DFT results

- orthorhombic In3GaPSb3 (#38): LDA mean density of states in a window of roughly ±0.4 eV centred on E_F 0.133 states/eV per atom
- PbSi3CGe3 (Pmm2): SCAN volume 20.4 Å3/atom
- tetragonal ZnGeP2 (#115): PET-MAD-S 1.6 (machine-learned potential) volume 20.0 Å3/atom [experimental value: ZnGeP2 (I-42d): volume 20.05 Å³/atom (diffraction)]
- YScSi (I4/mmm): MACE-MPA-0 (machine-learned potential) (remark: without LO-TO splitting) ω_max(Γ) 260 cm-1